hexagonal vanadium monosulfide (VS) [P6<sub>3</sub>mc], moments aligned ↑↑↓↓ by HSE06 => calculated band gap 0.00 eV
orthorhombic C<sub>4</sub>H<sub>11</sub>NO<sub>2</sub>Se [Pmn2<sub>1</sub>] by r²SCAN+rVV10 => calculated lowest direct bandgap 4.703 eV
Rb2ZrClBr5 [I4mm] by PBEsol => ⟨ε<sub>∞</sub>⟩ 3.562, strong-absorption edge at α = 10 × 10⁴ cm⁻¹ 2.988 eV, reflectance at 589 nm 14.52 %, RI at 589 nm 2.231, 589 nm extinction coefficient 0.000, RI at 193 nm 1.956
trigonal bismuth(III) sulfide (Bi<sub>2</sub>S<sub>3</sub>) [P31c], (0001) in-plane biaxial strain of -0.8% by PBEsol => CBM effective mass 0.21 mₑ [experimental value: Bi2S3 (Pnma): electron mass 0.76 m_e (polycrystal, 3.4e+19 carriers per cm³, 295 K)]
monoclinic Ga1 I5 Na4 [C2/m] by r²SCAN => average volume per atom 34.2 Å^3/atom
NiCoGe [I4mm] by r²SCAN (remark: doubtful) => average volume per atom 11.6 Å^3/atom
tetragonal Mo1 N1 Ta1 [P4/nmm], under uniaxial strain of +1% in the [001] direction by r²SCAN => average Poisson strain -0.225 %
tetragonal tin(IV) sulfide (SnS<sub>2</sub>) [P4<sub>2</sub>/nmc] by MACE-MPA-0+D3(BJ) (machine-learned potential) => incompressibility 29 GPa [experimental value: SnS2 (berndtite, P-3m1): bulk modulus 29 GPa (single crystal, linear P-V fit to 5 GPa, static compression)]
tetragonal Hf1 Ni6 Sb1 [P4/mmm] by SevenNet-l3i5 (machine-learned potential) => shear modulus (VRH average) 61.31 GPa, Hill-averaged Young's modulus 166.0 GPa, elastic constant C<sub>11</sub> 254.6 GPa, elastic constant C<sub>12</sub> 149.3 GPa, elastic constant C<sub>13</sub> 162.3 GPa, elastic constant C<sub>33</sub> 246.4 GPa
V2Rh2In [I4/mmm] by r²SCAN+D3(BJ)-ATM => average volume per atom 14.6 Å^3/atom
Lu2NbVO8 [C2] by PBEsol => average volume per atom 11.5 Å^3/atom
MnPt5Sb [P4/mmm] by LDA => incompressibility 221 GPa
trigonal Ir3 Si2 [P-3m1], (0001) in-plane biaxial strain of -2% by r²SCAN => perpendicular strain ε<sub>⊥</sub> along the (0001) normal 3.083 %
rhombohedral As2 Sb2 Te3 [R-3m] by HSE06 => calculated band gap 0.00 eV
triclinic C<sub>5</sub>H<sub>10</sub>N<sub>2</sub>NiO<sub>8</sub> [P-1] by r²SCAN+rVV10 => distance from Ni to its farthest first-shell neighbor 2.097 Å
trigonal Co4 Mn3 Sn2 [P-3m1] by PBEsol => density of states within about 0.2 eV of the Fermi energy 0.473 states/eV per atom, spin polarization near E<sub>F</sub> 42.16 %, highest spin moment of any atom 3.131 μB
AgInS2 [Ama2] by PET-OMAD-S (machine-learned potential) => formation energy -0.39 eV atom⁻¹
Ga2TeSe4 [I4/m], +1% uniaxial strain along [001] by AM05 => calculated band gap 1.46 eV
monoclinic Ag6 In1 Ni3 Sb1 [Cm], under uniaxial strain of +1% in the [010] direction, other dimensions fixed by SOGGA => calculated band gap 0.00 eV
InB3P3As [Cm], at 4 GPa by PBEsol => average volume per atom 14.7 Å^3/atom
monoclinic Al7 As7 In1 P1 [Cm], at a pressure of 4 GPa by r²SCAN => length of lattice vector a 13.17 Å, b 3.965 Å, unit-cell edge length c 13.74 Å, density ρ 4.037 g/cm³, mean nearest-neighbour (NN) spacing 2.407 Å, distance from aluminum to the closest atom in its first coordination shell 2.348 Å
trigonal Cd1 Se4 Te2 Zn5 [P31m] by HSE06 => average volume per atom 25.9 Å^3/atom
monoclinic Al2 Hf2 O7 [C2/m] by HSE06 => calculated lowest direct bandgap 5.323 eV
tetragonal Ag2 Al1 Ga1 Se4 [I-4] by PBEsol => 193 nm extinction coefficient 2.039
SiSn [F-43m] by PET-OMat-S (machine-learned potential) => average volume per atom 28.0 Å^3/atom
tetragonal Ca1 Cr1 Rh2 [P4/mmm], at a pressure of 3 GPa by PBEsol => length of lattice vector a 2.936 Å, unit-cell edge length c 7.189 Å, density ρ 7.980 g/cm³, mean nearest-neighbour (NN) spacing 2.631 Å, distance from chromium to the closest atom in its first coordination shell 2.529 Å, distance from Cr to its farthest first-shell neighbor 2.529 Å
C6H4ClNO [P21], +2% biaxial strain in the (100) plane by rev-vdW-DF2 (remark: doubtful) => CBM effective mass 3.95 mₑ
cubic Co1 V1 [Pm-3m] by LDA => orbital moment m<sub>orb</sub> of the most strongly magnetic element 0.038 μB
Cu2HgSnTe4 [I-42m], +3% biaxial strain in the (100) plane by PBEsol => energy relative to the unstrained structure 8.561 meV per atom, direction-averaged in-plane stress σ<sub>ip</sub> (positive for tension) 1.529 GPa
monoclinic Al1 Ga6 N2 Sb5 [Cm] by PET-OMat-S (machine-learned potential) => average volume per atom 23.6 Å^3/atom
NbWS2Se2 [P-3m1] by PBEsol+DMFT => max. long-lived d moment (PM state) 0.233 μB, maximum instantaneous local moment of a d shell 1.700 μB, m*/m<sub>band</sub> 1.143
tetragonal Cu1 Ni4 Pt4 [I4/mmm], (110) in-plane biaxial strain of +3% by rMS-RPBEl => magnetic moment per atom 0.50 μ_B/atom